First-principles data

When RuGa2 (P4/mmm) is calculated with SCAN, the calculated energy gap is 0.00 eV. In the lab, RuGa2 (Fddd) shows a band gap of 0.36 eV (polycrystal, 95% dense, Arrhenius fit of resistivity above 500 K).
We ran rVV10 on rhombohedral UO₂Cl₂ (#166) and found that its calculated energy gap is 1.93 eV.
When tetragonal Sr₆AlGaO₂ (strontium aluminum gallium oxide) (#139) is calculated with DFT (LDA), the calculated energy gap is 0.00 eV.
When Sr2IrPt3In4 (P-4m2) (at 1.5 GPa) is calculated with DFT (r2SCAN), the calculated energy gap is 0.00 eV.
When 2H-ScCuO2 (P63/mmc) (+1.5% uniaxial strain along [0001], other dimensions held) is calculated with hybrid DFT (HSE06), the calculated energy gap is 3.74 eV. In experiments on unstrained ScCuO2 (phase not stated), the optical gap is 3.3 eV.
We ran DFT-PBEsol on tetragonal intermetallic UOsGa₅ (#123) and found that its calculated energy gap is 0.00 eV.
We ran HSE06+D3 on orthorhombic HCl (#62) and found that its calculated energy gap is 7.32 eV.
When hexagonal Zn₄ScGaO₇ (zinc scandium gallium oxide) (#194) is calculated with RS-DDH, the calculated energy gap is 3.71 eV.
When trigonal MgCu₅S₅Se (#156) (+0.75% biaxial strain in the (0001) plane) is calculated with hybrid DFT (HSE06), the calculated energy gap is 0.00 eV.
We ran revM11 on Rb2SrZn2S4 (C2/m) and found that its calculated energy gap is 8.05 eV.
When orthorhombic W₃MoS₈ (tungsten molybdenum sulfide) (#44) (-1% biaxial strain in the (010) plane) is calculated with DFT (r2SCAN), the calculated energy gap is 1.10 eV. As measured, Mo0.25W0.75S2 (alloy, P63/mmc) has an optical gap of 1.9 eV (1 layer, reflectance contrast at room temperature).
When orthorhombic Li₂PbGeS₃Se (#35) (Cm order with 44% unlike pairs) is calculated with hybrid DFT (HSE06), the calculated energy gap is 2.61 eV.
We ran DFT-PBEsol on HfZr7B4N4 (Cm) and found that its calculated energy gap is 0.00 eV.
We ran MS-B86bl on PbBPO5 (P3121) (at 1.5 GPa) and found that its calculated energy gap is 4.72 eV.
We ran hybrid DFT (HSE06) on tetragonal intermetallic TiAg₃ (#129) and found that its calculated energy gap is 0.00 eV.
We ran hybrid DFT (HSE06) on PdSBr (C2/m) and found that its calculated energy gap is 1.42 eV.
We ran HSEsol on CuAl2-type AgIn₂ (+0.5% uniaxial strain along [110]) and found that its calculated energy gap is 0.00 eV. As measured, unstrained AgIn2 (C16, I4/mcm) has a band gap of 0 eV (a metal, no gap).
When triclinic Sn₂S₃Se (#2) is calculated with rev-vdW-DF2 (remark: doubtful: it relaxed to a cell whose proportions differ from the given one's by over 8%), the calculated energy gap is 0.89 eV.
When trigonal Pb₂CdZnSe₄ (lead cadmium zinc selenide) (#156) is calculated with DFT (r2SCAN), the calculated energy gap is 1.18 eV.
We ran GW (G0W0@HSE06) on orthorhombic GaAl₃P₄ (gallium aluminum phosphide) (#38) and found that its calculated energy gap is 2.58 eV.
When orthorhombic intermetallic NbIr₂Co (#40) (on the lattice of WIr2Co) is calculated with HSEsol+SOC, the calculated energy gap is 0.00 eV.
When tetragonal Y₂SeO₆ (#121) (-3% biaxial strain in the (110) plane) is calculated with hybrid DFT (HSE06), the calculated energy gap is 5.45 eV.
When trigonal TeP₂O₆F₂ (#147) is calculated with HSE12s, the calculated energy gap is 5.24 eV.
We ran hybrid DFT (HSE06) on rhombohedral Li₃TaSSe₃ (#160) and found that its calculated energy gap is 3.68 eV.